Computed values

MnPd5 (space group Amm2, orthorhombic), under uniaxial strain of -0.75% in the [100] direction / PBEsol+DMFT / computed energy band gap 0.00 eV
C4Cl3CoO4Si (space group R3, rhombohedral), under uniaxial strain of +0.75% in the [11-20] direction / DD-PBE0 / computed energy band gap 7.45 eV
BaSrHfS4 (space group Cmcm) / HISS / computed energy band gap 1.91 eV
SrCu2GeSb2 (space group P-3m1) / optB88-vdW / computed energy band gap 0.00 eV
AlBIn2Sb4 (space group Amm2, orthorhombic) / mTASK / computed energy band gap 0.00 eV
SC16 AsGa, under uniaxial strain of -1.5% in the [111] direction / N12 / computed energy band gap 0.00 eV; vs measured: unstrained AsGa (sphalerite, F-43m): band gap = 1.43 eV (at Γ)
Cd2Pb3S5 (space group R-3m, rhombohedral) / DFT-HSE06 / computed energy band gap 1.46 eV
Pb2Cd2S3Se (space group R3m), on the lattice of Pb2Zn2S3Se / GW (G0W0@r2SCAN) / computed energy band gap 0.88 eV
C6H3Cl3 (space group C2/c, monoclinic), -2.4% biaxial strain parallel to (001), zero out-of-plane strain / PBEsol+D3(BJ) / computed energy band gap 3.64 eV
C2HgN2Se2 (space group P21/c, monoclinic), under uniaxial strain of -2% in the [010] direction / HSE06+D3 / computed energy band gap 3.23 eV
HfTiN2O (space group I4mm) / B3PW91 / computed energy band gap 2.50 eV
ordered Ga0.625Al0.375Te0.375Se0.625 (space group P3m1, trigonal), at p = 2 GPa / M06-SX / computed energy band gap 1.04 eV
ordered FeCo2Si1.5Ge0.5 (space group Pmm2, orthorhombic), under uniaxial strain of +2% in the [001] direction / vdW-DF-cx / computed energy band gap 0.00 eV
BIn2N2Sb (space group P3m1, trigonal) / DFT-HSE06 / computed energy band gap 0.00 eV
ordered Cs0.5Rb1.5PI5 (space group Pmm2, orthorhombic) / DFT (LDA) / computed energy band gap 1.58 eV
anticotunnite Li2O, at p = 8 GPa / DFT-HSE06 / computed energy band gap 8.40 eV; vs measured: Li2O (Fm-3m) at ambient pressure: optical gap = 6.6 eV (optical absorption)
O6Sc2Sr3 (space group I4/mmm, tetragonal) / DFT-HSE06 / computed energy band gap 4.03 eV
FePd6Pt2 (space group C2/m, monoclinic), strained +3% in shear between [001] and [010] / DFT-HSE06 / computed energy band gap 0.00 eV
stannite Cu2HgSe4Sn (space group I-42m, tetragonal) / DFT-HSE06 / computed energy band gap 0.32 eV; vs measured: band gap = 0.17 eV (tetragonal)
Ir9Pt (space group P-6m2) / optB88-vdW / computed energy band gap 0.00 eV
C6Nb2Si3W (space group P3m1, trigonal) / DFT (LDA) / computed energy band gap 0.00 eV
AsSb5 (space group Cm, monoclinic), biaxially strained by -1.6% in the (001) plane / HSE06+D3(BJ) (remark: doubtful) / computed energy band gap 0.27 eV
Cl6MnSn (space group P312, trigonal) / DFT-HSE06 (remark: not the ground state) / computed energy band gap 2.22 eV
Na4O5Te (space group I4, tetragonal), same cell size and shape as Ag4TeO5 / DFT-HSE06 / computed energy band gap 3.35 eV